First-principles data

We ran derived from AMSET without the carriers' screening of phonons (r2SCAN's bands fitted to HSE06's, with spin-orbit coupling), and from the phonons' Boltzmann equation (r2SCAN) on Ba4TiO6 (R-3c, rhombohedral) and found that its peak p-type ZT at 900 K with the lattice thermal conductivity scaled from 300 K is 0.094.

We ran G0W0 from r2SCAN on Y4RuIn3 (Im-3m, cubic) (start: r²SCAN) and found that its τ_e at 2 eV (G₀W₀) is 7.2 fs, its inelastic mean free path of electrons at 2 eV from one-shot GW is 2.4 nm, its G0W0 quasiparticle lifetime of holes 2 eV below the Fermi level is 3.8 fs, its hole IMFP at 2 eV (G0W0) is 1.0 nm and its inelastic mean free path of electrons at 5 eV from one-shot GW is 0.5 nm.

Measurements on YVO4 (I41/amd) find a thermal conductivity of 8.9 W/(m K) (in the basal plane, 295 K, quasi-one-dimensional flash method) and a thermal conductivity of 9.5 W/(m K) (single crystal, along c, undoped, approximate literature average). When YVO4 (I41/amd) is calculated with HSE, the lattice thermal conductivity along the a axis at 300 K from the Boltzmann transport equation with HSE06 is 7.68 W/(m·K), the lattice contribution to the thermal conductivity along b at 300 K (Boltzmann transport, HSE06 hybrid functional) is 7.68 W/(m·K), the component of the lattice thermal conductivity tensor along c at 300 K (DFT-HSE06, BTE) is 11.37 W/(m·K), the HSE06 BTE mean free path Λ_50 at 50% thermal conductivity accumulation at 300 K is 22.1 nm, the mean lattice contribution to the thermal conductivity at 300 K with all elements monoisotopic (Boltzmann equation, HSE06) is 8.92 W/(m·K) and the HSE06-BTE ratio of four-phonon to total scattering for heat-conducting modes at T = 300 K is 7.0 %.

When the Sr3UN4 (001) surface (Fmm2, orthorhombic) is calculated with r²SCAN, the surface energy is 1.1 J/m².

When ordered In0.75Ga0.25N (Cm, monoclinic) is calculated with G0W0 from r2SCAN, with spin-orbit coupling where it matters, at 300 K, the G0W0 hole density-of-states effective mass is 1.34 m_e.

We ran r²SCAN on the LiMg3Ga3 (111) surface (Cmcm, orthorhombic) and found that its workfunction is 3.5 eV.

We ran r²SCAN on Gd2Co2Al (Immm) and found that its largest local moment is 7.27 μB, its net magnetization is 1.58 T and its abs(P(E_F)) is 31 %.

As measured, CuGaSeS (I-42d) has a band gap of 2.08 eV (experimental value quoted from Samanta). When CuGaSeS (Pmm2, orthorhombic) is calculated with DD-r2SCANH with spin-orbit coupling, the computed band gap is 1.3 eV.

When ZnSc2Se4 spinel is calculated with r2SCAN+rVV10, the cell volume per atom is 23 Å³ per atom.

When BaU2O7 (I41/amd, tetragonal) is calculated with r²SCAN, the cell volume per atom is 15 Å³ per atom.

In experiments on ZnSe (cubic, F-43m), the thermal conductivity is 18 W/(m K) (single crystal). When 2H-ZnSe is calculated with Boltzmann equation in the hybrid HSE06, the relative coherence contribution to the lattice thermal conductivity at 300 K (BTE, HSE06) is 0.32 %, the ratio of κ_L along the most conductive direction to that along the least conductive at 300 K (Boltzmann transport, HSE06) is 1.06, the LTC in the most thermally resistive direction at 300 K from the phonon Boltzmann equation at the HSE06 level is 16.21 W/(m·K), the average phonon broadening relative to mode frequency at 300 K from the BTE with the HSE06 hybrid functional is 0.87 % and the HSE06 lattice thermal conductivity κ_lat at 300 K, averaged over x, y and z is 16.51 W/(m·K).

When the (101) surface of Mn2CoAl2B2 (Cmmm) is calculated with r²SCAN, the workfunction is 4.8 eV.

We ran r²SCAN on SrAuGa (Imm2) and found that its cell volume per atom is 24 Å³ per atom.

We ran r²SCAN on FeNi2B (Pnma, orthorhombic) and found that its largest local moment is 2.76 μB, its net magnetization is 1.01 T, its abs(P(E_F)) is 39 % and its energy gain of the FM state over the most stable alternative spin configuration is 34 meV per magnetic atom.

When Ba2SrY2Cu2PtO10 (C2/m, monoclinic) is calculated with Boltzmann equation in r2SCAN+U, the κ_C/(κ_P + κ_C) at T = 300 K (r2SCAN+U phonon BTE) is 10.37 % and the mean relative phonon linewidth at 300 K (BTE, r2SCAN+U) is 2.02 %.

When RbK2TbV2O8 (P-3m1) is calculated with r²SCAN, the high-frequency dielectric constant is 3.18, the frequency of the lowest Γ-point optical mode is 42 1/cm and the wavenumber of the highest vibrational mode at the Brillouin zone center with TO–LO splitting is 994 1/cm.